Computed values

With r²SCAN, we obtain for Cu2AlGaO4 (space group Imm2) (+0.5% biaxial strain in the (001) plane) a lattice parameter a of 2.921 Å, a lattice constant b of 22.89 Å, a c of 5.033 Å, a ρ of 5.682 g/cm^3, an average distance from each atom to its closest neighbor of 1.888 Å and a shortest Cu–X distance (X in the first shell) of 1.866 Å.

With GGA-PBEsol, we obtain for trigonal K₃NaSe₂O₈ (+1.5% [11̄00] uniaxial strain) (remark: without LO-TO splitting) a highest phonon wavenumber at q = 0 (without LO–TO splitting) of 903 cm-1.

When Ga0.6In0.4N (alloy, P63mc) is measured, the band gap is 2.05 eV (film, optical transmission). With HSEsol, we obtain for ordered Ga₀.₆In₀.₄N (space group R3̄m) a computed Eg of 1.35 eV.

With DFT-LDA, we obtain for TiWS3Se (space group P3m1) (remark: doubtful: it includes the strain energy of another functional's geometry) an E_form of -1.19 eV per atom.

As measured, BeO (P63mc) has a band gap of 10.59 eV (ground-state structure, not zinc-blende; at Γ). With HSE06@PBE, we obtain for BeO (beryllia) (space group P4₂/mnm) a computed minimum direct band gap of 9.099 eV.

With GFN1-xTB (tight binding), we obtain for Sn2GeSi7 (space group R3m) a lowest zone-centre optic mode frequency (negative when imaginary) of 32.53 cm-1.

Calculations on ordered VS₁.₇₅Se₀.₂₅ (space group R3m) (constrained to the Hf₄S₇Se lattice) with DFT-LDA yield a density of states within about 0.4 eV of the Fermi energy of 0.794 states/eV per atom, a spin polarization near EF of 53.76 % and a highest spin magnetic moment among all atomic sites of 1.224 Bohr magnetons.

With PET-OMAD-S+D3(BJ) (machine-learned potential), we obtain for SeI (space group Aea2) (remark: doubtful: it relaxed to a cell whose proportions differ from the given one's by over 8%) a V/N of 28.8 A^3/atom.

Calculations on a sheet of Ga2SeTe2 with r²SCAN (remark: doubtful) yield a WF of 5.58 eV.

Calculations on CaS₃ (calcium trisulfide) (space group Pmm2) with optB86b-vdW (remark: doubtful: the k-mesh, or the interpolation on it, may be too coarse) yield a V/N of 21.3 A^3/atom.

With MACE-MPA-0 (machine-learned potential), we obtain for ordered Ga₀.₅Al₀.₅As (space group R3m) ((0001) plane strained biaxially by -0.8%) a V/N of 23.2 A^3/atom.

With GGA-PBE, we obtain for Hf₂ZrNbO₈ (space group Pmm2) (+0.75% [100] uniaxial strain) a lattice parameter a of 3.622 Å, a lattice constant b of 3.580 Å, a c of 10.41 Å, a ρ of 8.234 g/cm^3, an average distance from each atom to its closest neighbor of 2.063 Å and a shortest Nb–X distance (X in the first shell) of 2.040 Å.